Computed values

Lead replacing aluminum (Pb_Al) in TiAuAl (I4mm) (1-in-9 replacement) was studied in AM05 (remark: doubtful: it includes the strain energy of another functional's geometry), where its substitution energy equals 1.79 eV. Within BEEF-vdW, a (10-10)-oriented LaRh2NiGa4 surface (R-3m) (film thickness 3.6 Å) is found to have a work function of 4.00 eV. TiTaNiAu (P4mm) was studied in PET-OMat-S (machine-learned potential) (remark: without LO-TO splitting), where its highest zone-center phonon equals 265 cm⁻¹. Within r2SCAN+SOC, Ta9Pd25Si2 (C2) (pair in the far arrangement) is found to have a density of states within about 0.4 eV of the Fermi level of 0.484 states/eV per atom. Within PBEsol+DMFT, Ru2Co3NiAl6 (Pmmm) is found to have a largest lasting moment of a d shell in the paramagnet of 0.213 μB and a largest instantaneous moment of a d shell of 1.339 μB. Cs2PdH6 (Fm-3m) was studied in hybrid DFT (HSE06), where its volume equals 20.5 Å³ per atom. Within SevenNet-l3i5 (machine-learned potential), a (11-20)-oriented ordered ScSe0.5S0.5 surface (P6_3/mmc) (film thickness 7.3 Å) is found to have a surface energy of 0.83 J/m². Within rev-vdW-DF2, Ta2WSe2Te4 (P3m1) is found to have a density of states within about 0.4 eV of the Fermi level of 0.578 states/eV per atom. Within DFT-PBEsol, a neutral Ta vacancy in TaIrCo4 (F-43m) (24-atom cell, from the pure elements) is found to have a formation energy of 4.77 eV. Within AM05, a (100)-oriented BaCuPS4 surface (I-4) (film thickness 6.8 Å) is found to have an ionization energy of 5.08 eV. Within hybrid DFT (HSE06), a (110) film of SrCaAuAg (about 8 Å thick, with Hg for the outermost Ag) is found to have a work function of 2.79 eV. Within DFT-PBEsol, InGa3 (P4mm) is found to have a lattice constant a of 4.144 Å and a lattice constant c of 4.616 Å. YRhNiB2C (I-4m2) was studied in MACE-MPA-0 (machine-learned potential), where its elastic constant C44 equals 55.83 GPa, its Poisson's ratio (Hill average) equals 0.319, its longitudinal speed of sound in a polycrystal equals 6.405 km/s, its transverse speed of sound in a polycrystal equals 3.301 km/s and its elastic Debye temperature equals 484.9 K. Ga4NPAs2 (I-42m) was studied in DFT (r2SCAN), where its lattice constant a equals 5.332 Å and its lattice constant c equals 10.55 Å. Iridium replacing ruthenium (Ir_Ru) in SrRu2O6 (P-31m) (1-in-6 replacement) was studied in mBEEF (remark: doubtful: the cells may be in different spin or electronic states, so their differences needn't come from the stated change), where its computed widest gap near the Fermi level equals 0.573 eV. In experiments on undoped SrRu2O6 (P-31m), the band gap is 0.4 eV (single crystal, 10 K, Ru L3 RIXS). Sr2CaRuO6 (Fm-3m) was studied in OFR2 (remark: not the ground state), where its magnetic moment equals 0.20 μB per atom. AgAu3Hg4S4 (P-1) was studied in PET-MAD-S 1.6 (machine-learned potential), where its volume equals 24.8 Å³ per atom. a (100)-oriented KAg2VO4 surface (I-42m) (film thickness 14.5 Å) was studied in DFT-PBEsol, where its surface energy equals 0.34 J/m². Within PBE0, copper replacing zinc (Cu_Zn) in lithium niobate-type zinc metagermanate (1-in-8 replacement) is found to have a computed widest gap near the Fermi level of 2.014 eV, a computed gap between filled and empty levels of 0.000 eV, a net spin moment of the cell of 1 μB and a largest spin moment on one atom of 0.668 μB. SrAg5Al7 (Imm2) was studied in hybrid DFT (HSE06), where its density of states within about 0.4 eV of the Fermi level equals 0.215 states/eV per atom. Within hybrid DFT (HSE06), a (100)-oriented TaFe2Pt surface (I-4m2) (film thickness 7.4 Å) is found to have a density of states within about 0.2 eV of the Fermi level of 0.430 states/eV per atom, a spin polarisation near the Fermi level of 4.38 % and a largest spin moment on one atom of 3.329 μB. CoPd3 (P4/mmm) was studied in HSE12s, where its density of states within about 0.4 eV of the Fermi level equals 0.295 states/eV per atom, its spin polarisation near the Fermi level equals -26.37 % and its largest spin moment on one atom equals 2.587 μB. As measured, CoPd3 (alloy, Fm-3m) has an ordered moment of 2 μB (for Co, neutron diffuse scattering). Within hybrid DFT (HSE06), a neutral aluminum-on-molybdenum antisite (Al_Mo) in Ti4MoAl3 (P4/mmm) (periodic cell with 32 atoms) is found to have a density of states within about 0.4 eV of the Fermi level of 0.579 states/eV per atom. Li2IrSi3 (P6_3/mmc) was studied in MACE-MPA-0 (machine-learned potential), where its volume equals 14.4 Å³ per atom.